Calculated properties

ordered HfS1.75Te0.25 (Pm), Bi dopant on a Te site, 1-in-4 replacement / rVV10 / ΔE_sub 1.52 eV
Ge4La2Mn3Zn (P-4m2), neutral Ge on the Mn site (site 3 of 3), simulation box of 30 atoms / r2SCAN / electronic density of states near the Fermi level (within about 0.4 eV) 0.490 states/eV per atom / spin polarization P close to the Fermi level -28.59 % / net spin magnetization integrated over the cell 29.66 μB / highest spin moment of any atom 3.870 μB
Fe3CoSi4 (R3), neutral C interstitial, 32-atom cell, from the pure elements / LDA (remark: doubtful: it includes the strain energy of another functional's geometry) / formation energy 3.11 eV
As2Si2TaV (P4mm) / PBEsol+DMFT / largest screened d-shell local moment in the paramagnetic phase 0.111 μB / largest instantaneous d-shell moment m_inst 1.798 μB / quasiparticle mass enhancement factor m*/m_b 1.099
Al4As3In2Sb3 (P3m1), Bi dopant on a Sb site (site 3 of 3), 1-in-12 replacement / MACE-MPA-0+D3(BJ) (machine-learned potential) / ΔE_sub 0.52 eV
NaBH4 (P42/nmc), (110) surface, 9.0 Å film / vdW-DF-C09 / electron affinity χ 0.41 eV
BNi6Si2 (P31m), Ge dopant on a Si site, 1-in-6 replacement / r²SCAN+SOC / electronic density of states near the Fermi level (within about 0.4 eV) 0.469 states/eV per atom
InN2SbTi4(11-20) (P-6m2), film 6.3 angstroms in thickness / r²SCAN+D3(BJ)-ATM / electronic density of states near the Fermi level (within about 0.2 eV) 0.589 states/eV per atom
ordered HfS1.5Te0.5 (C2/m), free-standing 2D crystal, 1 layer thick / r²SCAN+D3(BJ) / cleaving energy 0.33 J/m2
ordered GaTe0.375Se0.625 (Cm), free-standing 2D crystal, 2L / r²SCAN-L (remark: doubtful) / electron affinity χ 4.14 eV
I2La2Pb (P-3m1), free-standing 2D crystal, 1 layer thick / r²SCAN+D3(BJ) / ionization energy 4.53 eV
C15 TaV2, Ag dopant on a vanadium site, 1-in-16 replacement / r2SCAN / ΔE_sub 0.71 eV
FeO6Sr2Ta (P21/c) / r²SCAN+rVV10 (remark: not the ground state) / calculated band gap E_g 1.15 eV [expt.: FeO6Sr2Ta (alloy, Pnma): band gap 2.08 eV (nanostructure, diffuse reflectance)]
ordered BeSn0.5Si0.5As2 (I-4), Cu dopant on a Be site (site 2 of 2), 1-in-10 replacement / PBEsol+D3(BJ) (remark: doubtful: it includes the strain energy of another functional's geometry) / ΔE_sub 1.08 eV
STeW (Pm) / sX-LDA / CBM effective mass 0.52 mₑ
B8OsPu2Ru (Amm2) / r2SCAN (remark: not the ground state) / average volume per atom 10.3 A^3/atom